Formula	Space group	System	Method	Result	experimental value
willemite-II Si3N4	-	+3% [001] uniaxial strain	PBE	E(ε) − E(0) 6.470 meV per atom; stress along the uniaxial loading direction (positive for tension) 7.268 GPa	-
ordered AlP0.6As0.4	#119	-	PET-OMAD-S (machine-learned potential)	volume per atom 21.4 Å3/atom	-
Hf2MoN3	#71	-	MACE-MPA-0 (machine-learned potential)	volume per atom 11.4 Å3/atom	-
Ag3SBr	#146	-	HSE06	theoretical band gap 1.34 eV	Ag3SBr (cubic anti-perovskite, Pm-3m): band gap = 0.97 eV (film, photothermal deflection spectroscopy)
SiGe3O8	C2	-	PBE0	theoretical band gap 6.47 eV	-
zinc-blende ScN	-	-	PBEsol	crystallographic density Dx 3.454 g/cm^3; avg. NN distance rNN 2.096 Å; lattice parameter along the a axis 4.840 Å; mean Sc-site bond distance (CN = 4) 2.096 Å	ScN (NaCl type, Fm-3m): density = 4.34 g/cm³ (298 K)
CoAl2	#164	-	PET-OMat-S (machine-learned potential)	bulk modulus B0 116 GPa	-
Mn3Co2O5	R-3m	-2.25% biaxial strain in the (11-20) plane	PBE	volume per atom 10.0 Å3/atom	-